Calculated properties

| Crystal | Space group | Case | Functional | Remark | Result | experiment |
|---|---|---|---|---|---|---|
| AuFeSe2 | Amm2 | - | SevenNet-0 (machine-learned potential) | - | mean atomic volume 22.5 A^3/atom | - |
| tetragonal BaTiO3 | P4mm | -2.4% biaxial strain in the (001) plane | rigid-ion Morse (force field) | doubtful: it relaxed to a cell whose proportions differ from the given one's by over 8% | total energy per atom referenced to zero strain 10.44 meV per atom; average in-plane stress (tensile positive) -5.639 GPa | - |
| CsF4H2K | No. 97 | +2.4% equibiaxial strain in (001), other strain components zero | HSE06@PBE | - | calculated bandgap energy 8.59 eV | - |
| AgGeLiO3 | No. 25 | - | DFT (PBE) | - | calculated bandgap energy 0.60 eV | - |
| Ti2NbMoS8 | C2/m | -0.5% biaxial strain in the (100) plane | GFN1-xTB (tight binding) | - | mean atomic volume 17.4 A^3/atom | - |
| NiZnGa2 | P-3m1 | at 6 GPa | DFT (PBEsol) | - | lowest optical-branch frequency at the BZ center (negative for an imaginary mode) 144.4 cm-1 | - |
| AlNbRu6 | No. 123 | (001) in-plane biaxial strain of +2.4% | r2SCAN meta-GGA | - | cell parameter a 3.953 Å; cell parameter along the c axis 7.342 Å; ρ 10.52 g cm⁻³; mean nearest-neighbour (NN) spacing 2.674 Å; minimum first-shell distance around Nb 2.745 Å; longest Nb bond length in the first coordination shell 2.795 Å | - |
| CdHg4SeTe4 | No. 160 | constrained to the Hg4ZnSeTe4 lattice | DFT (PBEsol) | - | mean nearest-neighbour (NN) spacing 2.735 Å; average Cd-site bond length (4 nearest neighbors) 2.769 Å | - |
| Ba3O6W | No. 148 | (0001) in-plane biaxial strain of -0.8% | r2SCAN meta-GGA | - | total energy per atom referenced to zero strain 0.918 meV per atom; average in-plane stress (tensile positive) -0.827 GPa | - |
| Ge3N8Si3 | No. 6 | - | DFT (PBE) | - | minimum first-shell distance around Si 1.743 Å; longest Si bond length in the first coordination shell 1.793 Å | - |
| S2Se2SnZr | - | nanosheet, biaxially strained in plane by +1.5% | PET-MAD-S 1.6 (machine-learned potential) | - | total energy per atom referenced to zero strain 4.520 meV per atom; mean in-plane 2D stress (positive = tensile) 1.151 N/m | - |
| Mo3Ni4W | No. 187 | - | WC | - | density of states within about 0.2 eV of the Fermi energy 1.015 states/eV per atom | - |
| HfO6Si2 | No. 21 | +5.4% shear, axes [100] and [010] | AM05 | - | calculated min. direct gap 5.417 eV | - |
| In5PAs4 | R3m | - | PBE+D4 | - | lowest optical-branch frequency at the BZ center (negative for an imaginary mode) 27.96 cm-1 | - |
| S | No. 221 | - | r2SCAN meta-GGA | - | mean atomic volume 16.9 A^3/atom | S (Fddd): volume 25.32 Å³/atom (diffraction) |
| HfSe4V | No. 10 | at 4 gigapascals | PBE+D3(BJ) | - | magnetic moment per atom 0.18 Bohr magnetons per atom | - |
| Ge2SSe | - | sheet, +2.4% biaxial strain in its plane | DFT-LDA | - | calculated bandgap energy 1.46 eV | - |
| S2Sn | - | nanosheet, uniaxial ε = -1.6% along the shortest lattice translation | PW91 | - | calculated bandgap energy 1.44 eV | - |
| NbSSe | - | nanosheet, in-plane uniaxial ε = +4.5%, ⊥ shortest lattice translation | CHGNet 0.3.0 (machine-learned potential) | - | total energy per atom referenced to zero strain 7.404 meV per atom; 2D uniaxial stress σ (positive in tension) 1.808 N/m | - |
| LiLaIn6 | P4/mmm | - | DFT-LDA | - | density of states within about 0.2 eV of the Fermi energy 0.503 states/eV per atom | - |
| Se5TaV | No. 6 | (001) in-plane biaxial strain of +1% | PET-OMat-S+D3(BJ) (machine-learned potential) | - | total energy per atom referenced to zero strain 0.519 meV per atom; average in-plane stress (tensile positive) 0.318 GPa | - |
| BRe2 | No. 140 | - | DFT (PBEsol) | - | density of states within about 0.2 eV of the Fermi energy 0.417 states/eV per atom | - |
| cubic GaSb | - | - | DFT-LDA | - | compression modulus 55 GPa | bulk modulus 56.4 GPa |
| Pb5SiSn6 | No. 1 | - | DFT (PBE) | - | density of states within about 0.4 eV of the Fermi energy 0.238 states/eV per atom | - |
| AlGa2In3P6 | No. 157 | - | DFT (PBEsol) | - | ρ 4.241 g cm⁻³; mean nearest-neighbour (NN) spacing 2.407 Å; cell parameter a 6.912 Å; cell parameter along the c axis 6.592 Å; average P-site bond length (4 nearest neighbors) 2.455 Å | - |
| zincblende SeZn | - | -4.5% equibiaxial strain in (001), other strain components zero | HSE06@PBE | - | calculated bandgap energy 2.49 eV | unstrained SeZn (zincblende, F-43m): band gap 2.7 eV (298 K) |
| MgPbZr2S6 | Pmm2 | +1% biaxial strain in the (100) plane, other dimensions held | DFT (PBEsol) | - | mean nearest-neighbour (NN) spacing 2.444 Å; minimum first-shell distance around Zr 2.320 Å; longest Zr bond length in the first coordination shell 2.725 Å | - |
| Ca2Cu | No. 62 | uniaxially strained by +3.6% along [100], zero transverse strain | DFT (PBEsol) | - | density of states within about 0.4 eV of the Fermi energy 0.785 states/eV per atom; total energy per atom referenced to zero strain 3.219 meV per atom | - |
| AlIn2N3 | No. 71 | - | PET-MAD-S 1.6 (machine-learned potential) | - | mean atomic volume 11.2 A^3/atom | - |
| AgAlCoRu | No. 216 | constrained to the RuRhAgAl lattice | DFT (PBE) | - | mean nearest-neighbour (NN) spacing 2.677 Å; average Co-site bond length (8 nearest neighbors) 2.677 Å | - |
| CdZnO2 | I41/amd | - | DFT (PBEsol) | doubtful | density of states within about 0.2 eV of the Fermi energy 0.018 states/eV per atom | - |
| IrMn3Mo3Pt | No. 6 | - | DFT-LDA | - | mean atomic volume 13.1 A^3/atom | - |